WVS3Se (space group P3m1) (+1.5% biaxial strain in the (0001) plane) was studied in PBEsol, where its DOS near EF (about ±0.2 eV) equals 0.340 states/eV per atom, its spin polarization near the Fermi level equals -56.40 % and its maximum site-projected spin moment equals 0.926 μ_B.
Within HSE06, Nb₆Ga₂C (space group P4/mmm) is found to have a mean atomic volume of 16.0 Å³ per atom.
Within GW (G0W0 from r2SCAN), Cs2Na2HfTe4 (space group C222) is found to have a theoretical electronic band gap of 3.69 eV.
CrGa₂ (space group P6/mmm) was studied in HSE06, where its DOS near EF (about ±0.2 eV) equals 0.305 states/eV per atom, its spin polarization near the Fermi level equals -8.17 % and its maximum site-projected spin moment equals 4.056 μ_B.
α-Li₃BN₂ (pressurized to 5 GPa) was studied in LDA, where its frequency of the lowest Γ-point optical mode (negative values denote imaginary frequencies) equals 96.64 cm^-1.
Within PET-OMAD-S (machine-learned potential), Ru4Hf3Si (space group Im-3m) is found to have a K0 of 214 GPa.
SrEuIr4Ge4 (space group Cmmm) was studied in r2SCAN+SOC, where its net magnetization equals 0.69 μB per atom.
Within PBEsol, SrCu₂Al₉ (space group P6/mmm) is found to have a mean atomic volume of 18.1 Å³ per atom.
Within HSE06, α-Sn (space group Fd3̄m) (-1% equibiaxial strain in (110)) is found to have a mean atomic volume of 34.7 Å³ per atom. When unstrained Sn (Fd-3m) is measured, the volume is 34.19 Å³/atom (diffraction).
Ti₃MoGe₂ (space group P3̄m1) was studied in r2SCAN, where its bulk resistivity × MFP, c direction equals 9.753 10⁻¹⁶ Ω m².
Within revM11, In₂AlN₃ (space group P3m1) (-1.5% strain applied along the [0001] axis) is found to have a theoretical electronic band gap of 6.88 eV.
In₂SnSTe₂ (space group P3m1) was studied in AM05, where its DOS near EF (about ±0.2 eV) equals 0.405 states/eV per atom.
PtSSe (space group R3̄m) (+1.8% [11̄00]/[0001] shear strain) was studied in rVV10, where its frequency of the lowest Γ-point optical mode (negative values denote imaginary frequencies) equals 28.76 cm^-1.
LaHfRh₂ (space group P4/mmm) was studied in LDA, where its frequency of the lowest Γ-point optical mode (negative values denote imaginary frequencies) equals 60.97 cm^-1.
Within PBEsol, MnAlTe (space group F4̄3m) (remark: not the ground state) is found to have a heat of formation of 0.57 eV per atom.
Mo₂Nb₃N₅ (space group P6̄m2) was studied in PET-OMat-S (machine-learned potential), where its G_Hill equals 175.9 GPa, its VRH-averaged elastic modulus E equals 446.7 GPa, its elastic stiffness constant C11 equals 553.0 GPa, its elastic stiffness constant C12 equals 189.7 GPa, its elastic stiffness constant C13 equals 189.2 GPa and its elastic stiffness constant C33 equals 681.6 GPa.